DFT results

crystal, symmetry, system, method, remark, average volume per atom [Å^3/atom], measured
shandite-type Rh3Sn2S2, -, -, r2SCAN, -, 18, -
rutile stannic oxide, No. 136, -, TPSS, -, 12, volume = 11.97 Å³/atom (diffraction)
c-boron nitride, -, -1% (111) biaxial strain, PBEsol, -, 6, unstrained BN (F-43m): volume = 5.91 Å³/atom (diffraction)
OsSi, Pm-3m, -, PBE, -, 13, OsSi (P213): volume = 13.22 Å³/atom (diffraction)
vacancy-ordered double perovskite rubidium hexachlorostannate(IV), -, -, LDA, -, 26, volume = 28.94 Å³/atom (diffraction)
HfPtSi, F-43m, -, PBEsol, -, 18, HfPtSi (Pnma): volume = 15.91 Å³/atom (diffraction)
wolfram, -, -3% (001) biaxial strain, r2SCAN, -, 15, "unstrained W (Im-3m): volume = 15.85 Å³/atom (298 K, diffraction)"
CaCu5-type YCu5, No. 191, -, PBEsol, -, 14, volume = 14.76 Å³/atom (diffraction)
Li3Ga2, R-3m, -, r2SCAN, -, 15, volume = 15.30 Å³/atom (diffraction)
Cd4Te3S, No. 215, -, PBE, -, 34, -
zinc telluride, -, -1.2% (001) biaxial strain, Stillinger-Weber (force field), -, 28, unstrained ZnTe (F-43m): volume = 28.08 Å³/atom (diffraction)
AuAg2In, No. 156, -, PET-OMat-S (machine-learned potential), doubtful: it relaxed to a cell whose proportions differ from the given one's by over 8%, 20, -
rhombohedral yttrium oxide fluoride, No. 166, at 2.5 GPa, SevenNet-0 (machine-learned potential), -, 13, YOF (R-3m) at ambient pressure: volume = 13.10 Å³/atom (diffraction)
hexagonal close-packed osmium, -, -, PBEsol, -, 14, volume = 13.99 Å³/atom (diffraction)
TlGaPAs, R3m, -, LDA, -, 24, -
Ti2InC MAX phase, -, at 5 GPa, PBEsol, -, 14, -
T2-MgAl2C2, P-3m1, -1.6% biaxial strain in the (11-20) plane, PBEsol, -, 11, "unstrained MgAl2C2 (P-3m1): volume = 11.49 Å³/atom (298 K, diffraction)"
RbLaO2, R-3m, at 2.5 GPa, LDA, -, 18, RbLaO2 (R-3m) at ambient pressure: volume = 19.82 Å³/atom (diffraction)
AlBN2, No. 160, -, PBEsol, -, 8, -
TiAgCuAl, No. 99, -, PBEsol, -, 15, -
niobium metal, -, at 6 GPa, r2SCAN, -, 17, Nb (Im-3m) at ambient pressure: volume = 18.56 Å³/atom (diffraction)
PbFCl-type BaFBr, -, -, PBEsol, -, 24, volume = 25.20 Å³/atom (diffraction)
Pt2Cu, P-3m1, -, LDA, -, 14, -
TaMo, No. 221, -, revPBE, -, 17, -